We ran GGA-PBEsol on orthorhombic Ag₆LiInS₄ [I222] and found that its ρ_calc is 5.496 g/cm^3, its mean nearest-neighbor separation is 2.412 Å, its unit-cell parameter a is 7.107 Å, its b-axis length is 7.808 Å, its lattice parameter c is 9.770 Å and its avg. distance from Li to its 4 NNs is 2.436 Å.
We ran HSE on In replacing Mn (In_{Mn}) in a sheet of MnNiCl₄ (25% In) and found that its calculated HOMO-LUMO energy gap ΔE_HL is 0.470 eV, its total spin moment m_s of the cell is 22 μB and its maximum spin magnetic moment on a single atom is 4.550 μB.
We ran LDA on the (10-10) surface of NiAs-type SnCu [P63/mmc] (14.3 Å film) and found that its near-Fermi-level density of states (DOS, window half-width ≈ 0.2 eV) is 0.431 states/eV per atom.
We ran PET-MAD-S 1.6 (machine-learned potential) on Zr substituting for Ta (3-fold site) in Ta2NbN3 [P-6] (1 in 12) and found that its ΔE_sub is -0.65 eV.
When Si replacing B (Si_{B}) in tetragonal Zn₂BVAs₄ [I4̄] (1 in 4) is calculated with SevenNet-0 (machine-learned potential), the ΔE_sub is -0.62 eV.
We ran GGA-PBE on a neutral As vacancy (V_{As}) in GaAs (54-atom cell) and found that its mean outward NN displacement Δr around the defect is -0.126 Å and its maximum host-atom displacement is 0.483 Å.
When a neutral S vacancy (V_{S}) (site 5 of 5) in monoclinic W₃MoS₅Se₃ [Cm] (24-atom cell) is calculated with HSE, the calculated width of the largest electronic gap close to E_F is 0.772 eV and the calculated HOMO-LUMO energy gap ΔE_HL is 0.772 eV.
We ran r²SCAN on the (110) facet of monoclinic Mo₆C₅ [C2/m] (13.2 Å film) and found that its γ_surf is 1.79 J m-2.
We ran SevenNet-l3i5 (machine-learned potential) on AlIn5As4Sb2 [C222] and found that its ΔE_f is -0.23 eV per atom.
We ran GGA-PBEsol on a sheet of ZrSnSe4 and found that its E_vac − E_F is 5.87 eV.
We ran MACE-MPA-0 (machine-learned potential) on an atomically thin sheet of In₆Te₃Se₂S and found that its alloy formation energy referenced to the corresponding In₂TeSe and In₂TeS sheets is 1.280 meV per atom.
When an atomically thin sheet of orthorhombic ZrTi₃N₄Cl₄ [Cmm2] (1 layer) is calculated with PBE+D3(BJ), the mean nearest-neighbor separation is 2.165 Å, the thickness between the outermost atoms is 5.351 Å, the unit-cell parameter a is 6.646 Å and the b-axis length is 7.942 Å.
We ran HSE06@PBE on the (100) facet of α-LiSiNO (13.1 Å film) and found that its electron affinity χ is 1.93 eV.
When monoclinic LaScTa₂O₈ [C2] is calculated with GGA-PBEsol (remark: doubtful), the harmonic mean of the directional hole effective masses is 2.238 m_0.
We ran PET-OMat-S (machine-learned potential) on hexagonal KMo₂AgC₂ [P6̄m2] and found that its elastic constant C44 is 37.64 GPa.
When the (100) facet of tetragonal SrCu₂Sb₂ [P4/nmm] (6.8 Å film) is calculated with CHGNet 0.3.0 (machine-learned potential), the γ_surf is 0.34 J m-2.
When rhombohedral ScAlGa₂N₄ [R3m] (under +0.8% of biaxial strain in the (0001) plane) is calculated with GGA-PBE, the calculated width of the largest electronic gap close to E_F is 1.250 eV and the calculated HOMO-LUMO energy gap ΔE_HL is 1.250 eV.
When trigonal Co₃Al₂Fe [P3̄m1] is calculated with EAM (force field), the mean atomic volume is 12.4 Å³/atom.
We ran EAM (force field) on orthorhombic Fe₂Ni₃ [Immm] (remark: without LO-TO splitting) and found that its maximum zone-center phonon frequency (no LO-TO splitting) is 289 cm-1.
We ran r²SCAN on Mg2GeSiN4 [P21] and found that its avg. distance from Mg to its 4 NNs is 2.086 Å.
We ran LDA on the (112̄0) facet of rhombohedral InAlAsSb [R3m] (6.4 Å film) and found that its ionization energy is 5.13 eV.
When the (112̄0) facet of ferroelectric LiTaO₃ (7.8 Å film) is calculated with GGA-PBE, the mean nearest-neighbor separation is 1.913 Å, the height difference between the highest and lowest nuclei in the film is 7.872 Å and the separation of the closest pair of atoms is 1.803 Å.
Measurements on bulk CsCl (Pm-3m) find a band gap of 8.3 eV. We ran PBE+D3 on the (001) facet of β-CsCl (6.9 Å film) (remark: doubtful) and found that its calculated direct band gap is 5.162 eV.
We ran GGA-PBEsol on triclinic Cd₈Zn₄Se₅S₃Te₄ [P1] and found that its mean atomic volume is 27.0 Å³/atom.
When Ge substituting for In in CuInF4 [C2/m] (1 in 5) is calculated with GGA-PBEsol, the total spin moment m_s of the cell is 1 μB and the maximum spin magnetic moment on a single atom is 0.200 μB.
We ran PET-OMat-S (machine-learned potential) on the (112̄0) facet of trigonal In₂AlNP₂ [P3m1] (5.8 Å film) and found that its γ_surf is 0.72 J m-2.
Experimentally, IrAs2 (P21/c) has a volume of 17.34 Å³/atom (diffraction). We ran GGA-PBEsol on iridarsenite (IrAs₂) and found that its mean atomic volume is 17.5 Å³/atom.
When a neutral Cu interstitial defect (Cuᵢ) in wurtzite BP [P6₃mc] (36-atom cell, B-rich) is calculated with SevenNet-0 (machine-learned potential), the energy of formation is 2.66 eV.
We ran GGA-PBE on the (112̄0) facet of trigonal Al₂CS [P3m1] (6.9 Å film) and found that its mean nearest-neighbor separation is 2.001 Å, its height difference between the highest and lowest nuclei in the film is 5.640 Å and its separation of the closest pair of atoms is 1.844 Å.
As measured, bulk MgO (rock salt, Fm-3m) has a band gap of 7.7 eV. We ran r²SCAN on the (001) facet of MgO (6.3 Å film) and found that its calculated direct band gap is 4.152 eV.
We ran PBE+D3(BJ) on a neutral Te vacancy (V_{Te}) in trigonal In₂Ga₂Se₃Te [P3m1] (32-atom cell, from the pure elements) (remark: doubtful) and found that its energy of formation is 1.06 eV.
When fluorite-type NbH₂ [Fm3̄m] is calculated with LDA, the near-Fermi-level density of states (DOS, window half-width ≈ 0.4 eV) is 0.358 states/eV per atom.